Calculated properties

We ran GW (G₀W₀@PBE) on ordered Ga0.25Al0.75As (No. 38) (+2.4% equibiaxial strain in (100), other strain components zero) and found that its calculated smallest direct gap is 1.612 eV. Measurements on unstrained Ga0.25Al0.75As (alloy, F-43m) find a smallest direct gap of 2.42 eV (300 K, Schottky barrier photoresponse). When cubic CsO4Cl is calculated with rSCAN, the calculated smallest direct gap is 6.070 eV. We ran HSE06@PBE on Sr3PbF8 (No. 65) (lattice fixed to that of Ca3PbF8) and found that its calculated smallest direct gap is 6.508 eV. When ordered In0.5Sc0.5N (No. 156) (lattice fixed to that of InAlN2) is calculated with GW (G₀W₀@PBE), the calculated smallest direct gap is 2.761 eV. We ran GW (G₀W₀@PBE) on lead bromide (PbBr2) (No. 64) (+1% equibiaxial strain in (001), other strain components zero) and found that its calculated smallest direct gap is 3.821 eV. In experiments on unstrained PbBr2 (Pnma), the band gap is 4.1 eV (8 K, two-photon excitation spectroscopy). When Cd3SeTe2 (No. 156) is calculated with HSE, the calculated smallest direct gap is 1.059 eV. We ran PBE+D3(BJ) on Hf2ZrS6 (P-3m1) (-1.5% biaxial strain in the (0001) plane) and found that its calculated smallest direct gap is 1.568 eV. We ran GFN1-xTB (tight binding) on gamma-silicon nitride (+1.6% equibiaxial strain in (110), other strain components zero) and found that its calculated smallest direct gap is 4.213 eV. Measurements on unstrained Si3N4 (c (cubic), Fd-3m) find a band gap of 4.8 eV. When wurtzite zinc selenide (No. 186) is calculated with HSE03, the calculated smallest direct gap is 2.359 eV. Experimentally, it has a band gap of 2.8 eV (wurtzite). When CdHgZnS3 (No. 156) ((0001) biaxial strain, ε = -3.6%) is calculated with LDA, the calculated smallest direct gap is 0.242 eV. We ran HSE06@PBE on ferruccite (NaBF4) (Cmcm) (+1.2% shear strain between [010] and [001]) and found that its calculated smallest direct gap is 10.51 eV. When ordered Ti0.75Zr0.25O2 (No. 25) (lattice fixed to that of Hf3ZrO8) is calculated with HSEsol, the calculated smallest direct gap is 3.449 eV. We ran HSE on a sheet of LaCl3 and found that its calculated smallest direct gap is 6.744 eV. We ran GLLB-SC on a nanosheet of PtZrTiS6 (under an in-plane biaxial strain of +3%) and found that its calculated smallest direct gap is 2.127 eV. When CdZnO2 (Cm) (+1.5% biaxial strain in the (001) plane) is calculated with GLLB-SC, the calculated smallest direct gap is 1.326 eV. When ZrSn2PtSe8 (C2/m) (+3% shear strain between [001] and [010]) is calculated with GGA-PBEsol (remark: doubtful: the gap is so narrow that the bands may be crossed or inverted), the calculated smallest direct gap is 0.060 eV.